| crystal | symmetry | measured | method | result |
|---|---|---|---|---|
| chalcopyrite-type silver iron sulfide | - | AgFeS2 (I-42d): band gap = 0.88 eV (nanostructure, optical measurements on nanowire ensembles) | G0W0@HSE06 | minimum spin-conserving direct band gap (HSE06+G0W0) 2.30 eV; splitting between majority- and minority-spin conduction band edges in HSE06-based G0W0 0.00 eV; bandgap from single-shot GW on top of HSE06 2.00 eV; splitting between majority- and minority-spin valence band edges in HSE06-based G0W0 0.00 eV |
| tetragonal WSi2 | I4/mmm | density = 9.86 g/cm³ | DFT-PBE | theoretical density 9.72 g/cc; E_compound − E_competing phases -250 meV/atom; cohesive energy (E_coh) 6.18 eV atom⁻¹; density of states at the Fermi energy 0.08 per eV per atom |